Benchmark for ThAgPO (P4/nmm)

Lattice constant a
- calculated, r²SCAN: 3.973 Å
- measured: 3.966 Å

Lattice constant c
- calculated, r²SCAN: 8.842 Å
- measured: 8.778 Å
- measured: 8.786 Å